Calculated properties

compound; space group; case; measured; theory; result
AlGeSiO6; P2; -1.6% biaxial strain in the (001) plane; -; PET-OMAD-S (machine-learned potential); V/N 16 Å³ per atom
LaPb2TaO6; P4/mmm; -; -; SevenNet-0 (machine-learned potential); lowest ω_opt(Γ) (< 0 if imaginary) -316.5 cm-1
Ti; Im-3m, no. 229; -; volume 17.68 Å³/atom (298 K, diffraction); GGA-PBEsol; V/N 16 Å³ per atom
ordered Mg₀.₅Zn₀.₅SnO₂; P4/nmm, no. 129; under an applied pressure of 1 GPa; -; PBE+D3(BJ); direction-averaged hole mass mh (harmonic mean) 0.684 m₀
Tl₄Ag; Im-3m, no. 229; under an applied pressure of 2 GPa; -; GGA-PBEsol; incompressibility 46 GPa
RuZrSr₂O₆; I4/m, no. 87; +2% (001) biaxial strain, out-of-plane dimension fixed; -; LDA; total magnetic moment per atom 0.2 μB/atom
NiCoGeSi; P2₁, no. 4; (100)-plane biaxial strain: -0.5%; -; GGA-PBEsol; "density of states at the Fermi level 0.457 states/eV per atom; strain-induced change in total energy 0.530 meV/atom; mean in-plane stress σ∥ (positive = tensile) -1.420 GPa"
ordered PTe₀.₅Se₀.₅; R-3m, no. 166; -; -; optB88-vdW; "C33 90.86 GPa; C44 44.06 GPa; Poisson's ratio (Voigt–Reuss–Hill average) 0.311; polycrystalline P-wave velocity 4.640 km/s; transverse elastic wave velocity in the polycrystal 2.431 km/s; Debye temperature from elastic wave velocities 288.4 K"